Calculated properties

When tetragonal Al5 Li1 S8 (P-42m) is calculated with HSE06, the calculated E_g is 3.3 eV.

When thortveitite-type yttrium disilicate is calculated with HSE06, the calculated minimum direct energy gap is 6.62 eV.

We ran r2SCAN on rhombohedral Na1 Se2 Ti1 (R-3m) (remark: the magnetic order is undecided) and found that its largest local moment is 0.85 μB, its μ_0M_s is 0.00 T, its unsigned degree of spin polarisation at E_F is 0.00 % and its magnetic energy difference ΔE = E_other − E_FM (lowest-energy other order) is -1 meV per magnetic atom.

When UIn3 (Pm-3m) is calculated with r2SCAN, the average volume per atom is 25 Å³ per atom. In the lab, it shows a volume of 24.35 Å³/atom (diffraction).

When monoclinic Cl2 I2 Pb1 (C2/c) is calculated with HSE06, the calculated minimum direct energy gap is 2.00 eV and the calculated E_gap with SO coupling is 1.79 eV.

When monoclinic Ba2 O5 Se1 (C2/m) is calculated with DD-RSH-CAM with spin-orbit coupling, the calculated E_g is 5.8 eV.

When GeV3O9 (Cc) is calculated with r2SCAN+U, the theoretical density is 3.24 g/cc and the E_compound − E_competing phases is 56 meV atom⁻¹.

When famatinite Cu3SbS4 (I-42m) is calculated with r2SCAN, the net spin moment is 0.0 μB/atom.

When beta-GaO(OH) (Pmn21) is calculated with r2SCAN+rVV10, the bulk modulus B_0 is 163 GPa.

When tetragonal Ge5 Mn12 (I4/m) is calculated with r2SCAN, the largest local moment is 3.85 μB, the μ_0M_s is 0.65 T, the unsigned degree of spin polarisation at E_F is 62 % and the magnetic energy difference ΔE = E_other − E_FM (lowest-energy other order) is -79 meV per magnetic atom.

When tetragonal Li1 O1 Tl1 Y2 (P4/mmm) is calculated with the RPA on the volume (on r2SCAN's orbitals), the RPA atomic volume is 19.15 Å³ per atom.

We ran r2SCAN on the (201) surface of As2TeSe2 (C2/m) and found that its γ_surf is 0.1 J/m².